Simulation summary

r2SCAN+U run on Ag4NiPd3F12 [R3] finished: mean atomic volume = 13.7 A^3/atom
HSEsol run on ordered Mg0.75Cd0.25S [Pm] finished: calculated E_g (direct) = 3.63 eV, density = 2.85 g cm⁻³, energy above the lowest-energy combination of other phases = 41 meV atom⁻¹
DFT-r2SCAN run on RbAuO [I4/mmm] finished: mean atomic volume = 24.1 A^3/atom
DFT-PBE run on Cu2Sb-type Mn2As finished: density = 7.42 g cm⁻³, energy above the lowest-energy combination of other phases = 3 meV atom⁻¹, cohesion energy = 3.77 eV atom⁻¹, DOS at E_F = 0.63 per eV per atom
DFT-HSE06 run on Cs2CuP [Cmcm] finished: calculated E_g (direct) = 1.85 eV, density = 4.46 g cm⁻³
DFT-r2SCAN run on HfC [P-3m1] finished: mean atomic volume = 12.7 A^3/atom
DFT-r2SCAN run on Rb2KYF6 [Fm-3m] finished: mean atomic volume = 20.2 A^3/atom
optB86b-vdW run on LuOCl [P4/nmm] finished: mean atomic volume = 15.9 A^3/atom
r2SCAN+U run on Nd4Fe3O12 [R-3] finished: mean atomic volume = 11.5 A^3/atom
DFT-PBE run on RbNiIO6 [P312] finished: density = 4.24 g cm⁻³, energy above the lowest-energy combination of other phases = 19 meV atom⁻¹, cohesion energy = 3.57 eV atom⁻¹
DFT-HSE06 run on BaMn2N2 [I4/mmm] finished: magnetic moment = 0.00 μB per atom
r2SCAN+rVV10 run on Tl2Cd3Se4 [P-3m1] finished: magnetic moment = 0.00 μB per atom
DFT-r2SCAN run on Mg7Co3O9 [P4/mmm] (remark: the magnetic order is undecided) finished: magnetic moment = 0.37 μB per atom
r2SCAN+rVV10 run on KTlPb2S3 [C2] finished: enthalpy of formation = -0.72 eV atom⁻¹
DFT-r2SCAN run on Na2MnTeO6 [P21/c] finished: maximum on-site magnetic moment = 2.51 μB, saturation magnetic polarisation J_s = 0.34 T, energetic preference for ferromagnetism over the lowest-lying alternative ordering = 5 meV per magnetic atom
DFT-PBE run on NaNiTiCl7 [P-1] finished: density = 1.97 g cm⁻³, energy above the lowest-energy combination of other phases = 81 meV atom⁻¹, cohesion energy = 3.43 eV atom⁻¹
DFT-r2SCAN run on Li3Ni3MnO8 [C2/m] finished: calculated band gap = 0.07 eV
r2SCAN+D4 run on Nb2Se3S [P3m1] finished: mean atomic volume = 22.1 A^3/atom
DFT-PBE run on RhSn4 [Fd-3m] finished: enthalpy of formation = -0.19 eV atom⁻¹
a learned potential, on a structure that the potential relaxed and DFT didn't run on Er2PdB6 [P4/mbm] finished: equilibrium volume V_0 from ML force field relaxation only (no DFT relaxation) = 11.09 A^3/atom, MLIP formation energy (MLIP-relaxed structure, no DFT relaxation) = -0.500 eV atom⁻¹, ΔE_MLIP vs. competing phases (MLIP-relaxed, not DFT-relaxed) = 160 meV atom⁻¹
r2SCAN+rVV10 run on Th2OSe3 [P-3m1] finished: density = 7.06 g cm⁻³, energy above the lowest-energy combination of other phases = 215 meV atom⁻¹, cohesion energy = 6.38 eV atom⁻¹
r2SCAN+rVV10 run on KAu3Te2 [P-3m1] finished: density = 7.86 g cm⁻³, energy above the lowest-energy combination of other phases = 75 meV atom⁻¹, cohesion energy = 3.21 eV atom⁻¹
DFT-HSE06 run on Cs2Sn2IBr5 [Pmc21] finished: calculated band gap = 1.13 eV [experiment: Cs2Sn2IBr5 (alloy, Pm-3m): band gap 1.71 eV (diffuse reflectance)]
r2SCAN+rVV10 run on Sr3Ga2F8 [I4/mmm] finished: magnetic moment = 0.00 μB per atom
DFT-PBE run on Ni6Si2B [P-62m] finished: modulus of rigidity = 77 GPa, elastic modulus = 206 GPa
rVV10 run on brucite Mg(OH)2 finished: calculated band gap = 4.18 eV
r2SCAN+U run on CoRuF6 [R-3] finished: mean atomic volume = 12.5 A^3/atom
DFT-r2SCAN run on Ag4Cu4O7 [I-4m2] finished: maximum on-site magnetic moment = 0.59 μB, saturation magnetic polarisation J_s = 0.12 T, unsigned degree of spin polarisation at E_F = 14 %, energetic preference for ferromagnetism over the lowest-lying alternative ordering = 9 meV per magnetic atom
r2SCAN+rVV10 run on Eu3IF5 [P-6m2] finished: mean atomic volume = 17.4 A^3/atom
DFT-HSE06 run on Cs2PtCl2F4 [I4/mmm] finished: calculated band gap = 3.46 eV
r2SCAN+rVV10 run on Fe3TiO6 [R3] finished: mean atomic volume = 10.1 A^3/atom
DFT-r2SCAN run on Mn2NiCu2 [I4/mmm] finished: enthalpy of formation = -0.14 eV atom⁻¹